ThIn2F6 (P1, triclinic) was studied in DFT-HSE06, where its calculated least direct gap equals 3.20 eV and its density equals 5.38 g/cm³. VLiF3 (R32, rhombohedral) was studied in r2SCAN+rVV10, where its calculated least direct gap equals 3.02 eV. NiMnO5S (Imma, orthorhombic) was studied in DFT-r2SCAN, where its calculated least direct gap equals 0.71 eV. YBiO2Br2 (P4/nmm) was studied in DFT-HSE06, where its calculated least direct gap equals 3.43 eV. CN2S2Cl (Cmmm) was studied in r2SCAN+D4, where its calculated least direct gap equals 0.48 eV. CdKP (Pnma, orthorhombic) was studied in HSEsol, where its calculated least direct gap equals 1.05 eV, its density equals 4.37 g/cm³ and its energy above competing phases equals 30 meV/atom. blossite (copper divanadate) was studied in DFT-HSE06, where its calculated least direct gap equals 3.51 eV. Within DFT-HSE06, ZnMg2N2 (P3m1, trigonal) is found to have a calculated least direct gap of 1.85 eV and a density of 4.16 g/cm³. Within DFT-HSE06, SnMgP2 (Pna21, orthorhombic) is found to have a calculated least direct gap of 2.18 eV. Within DFT-r2SCAN, FeNbO4 (ferric niobate) (I41md, tetragonal) is found to have a calculated least direct gap of 1.77 eV. Experiment gives FeNbO4 (alloy, Pbcn) a band gap of 2.08 eV (photoelectrochemical spectral response). Within DFT-r2SCAN, InMnCuTe3 (Cc, monoclinic) is found to have a calculated least direct gap of 1.14 eV. Within DFT-HSE06, AgIn5Po8 (P-42m) is found to have a calculated least direct gap of 0.36 eV. Within DFT-HSE06, HfAgBS4 (Cmcm, orthorhombic) is found to have a calculated least direct gap of 0.91 eV. V2Cs4O7 (C2/m, monoclinic) was studied in DFT-HSE06, where its calculated least direct gap equals 5.15 eV. arsenopyrite-type rhodium diphosphide was studied in DFT-HSE06, where its calculated least direct gap equals 1.15 eV. Within DFT-HSE06, rhombohedral caesium germanium iodide is found to have a calculated least direct gap of 1.41 eV. Experimentally, it has a band gap of 1.63 eV.